Computed values

Al2GaInO6 (R3), neutral In_Al (site 2 of 2), relative to the pure elements, supercell of 40 atoms by SevenNet-l3i5 (machine-learned potential) -> defect formation enthalpy ΔH_f 4.07 eV
CoRh (Pmmn) by r2SCAN -> electronic density of states near the Fermi level (within about 0.2 eV) 0.890 states/eV per atom, mean Fermi velocity ⟨v_F⟩ 3.266 10⁵ m/s, spin polarisation of the electronic states near the Fermi level -19.84 %, largest single-site spin moment (m_max) 1.994 μB
Mg2Sb3(11-20) (P-3m1), film thickness 7.2 Å by PBE -> average nearest-neighbour interatomic distance 2.878 Å, geometric slab thickness excluding atomic radii 4.959 Å, shortest interatomic contact 2.823 Å
In2Ga2AlP4As (Cm) by LDA -> atomic volume 22.1 Å³/atom
GeSe2, (110) thin film, with a thickness of about 7 Å by PBEsol (remark: doubtful) -> total density of states (TDOS) at E_F 0.350 states/eV per atom
SnIn3 (I4/mmm) by PBEsol -> atomic volume 25.9 Å³/atom
α-GeTe(11-20), film thickness 4.2 Å by PBEsol -> ionization potential (IP) 4.64 eV
rhombohedral GaLaO3(11-20) (R-3c), film thickness 5.5 Å by revPBE+D3(BJ) -> electron affinity χ 2.52 eV
LaTe2 (Pma2), (100) surface, 15.8 Å film by PBEsol -> average nearest-neighbour interatomic distance 3.170 Å, geometric slab thickness excluding atomic radii 13.72 Å, shortest interatomic contact 3.073 Å
Bi3SbSeTe5 (Pm), nanosheet, 1 monolayer by PBE+D3(BJ) -> calculated direct band gap 1.149 eV
C (R-3m), sheet, 2 layers by LDA -> electron work function 4.72 eV [measured: C (graphene monolayer, P63/mmc): work function = 4.4 eV (monolayer, UPS)]
HfZr3O8 (Amm2), neutral O vacancy (site 4 of 6), 24-atom cell, from the pure elements by PBE (remark: doubtful: it includes the strain energy of another functional's geometry) -> defect formation enthalpy ΔH_f 5.69 eV